CsSmGeSe4 (P212121): theory against experiment

Volume: lab: 31.04 Å³/atom (298 K, diffraction) | calculated: DFT-LDA 29.17 Å³/atom; RPBE 35.64 Å³/atom; vdW-DF2 34.78 Å³/atom; BEEF-vdW 33.57 Å³/atom; HSE06 hybrid DFT 32.6 Å³/atom; optB88-vdW 31.55 Å³/atom; DFT (PBE) 33.17 Å³/atom; PBE0 32.54 Å³/atom; DFT (PBEsol) 30.72 Å³/atom; optB86b-vdW 31 Å³/atom; BLYP 36.14 Å³/atom; r2SCAN meta-GGA 32.16 Å³/atom; r²SCAN-L 32.01 Å³/atom; r²SCAN+rVV10 30.97 Å³/atom
Density: lab: 5.134 g/cm³ (orthorhombic, X-ray density) | calculated: r²SCAN+rVV10 5.15 g/cm³; HSEsol 5.15 g/cm³